DFT results

PBEsol gives tetragonal Mo7Nb in P4/mmm, tetragonal a V/N of 16 Å^3/atom.
PBEsol gives monoclinic BiSn4Ca2Sb3 in Pm, monoclinic (external pressure of 2 GPa) a V/N of 26 Å^3/atom.
r2SCAN gives α-SnS in Pnma a V/N of 26 Å^3/atom. Measurements on it find a volume of 24.31 Å³/atom (diffraction).
N12 predicts that monoclinic AlCuMgTe3 in Cm, monoclinic has a V/N of 29 Å^3/atom.
PBEsol gives rhombohedral InMoMg2O6 in R3, rhombohedral (under biaxial strain of +2% in the (0001) plane) a V/N of 11 Å^3/atom.
PET-MAD-S 1.6 (machine-learned potential) gives tetragonal barium zirconium sulfide (BaZrS3) in I4/mcm, tetragonal a V/N of 25 Å^3/atom.
vdW-DF2 gives orthorhombic sulfur dioxide (SO2) in Aea2, orthorhombic a V/N of 17 Å^3/atom. As measured, it has a volume of 18.45 Å³/atom (143 K, diffraction).
r2SCAN predicts that orthorhombic dinickel silicide (Ni2Si) in Pnma, orthorhombic (under biaxial strain of -1.5% in the (100) plane) has a V/N of 11 Å^3/atom. In experiments on unstrained Ni2Si (Pnma), the volume is 10.92 Å³/atom (diffraction).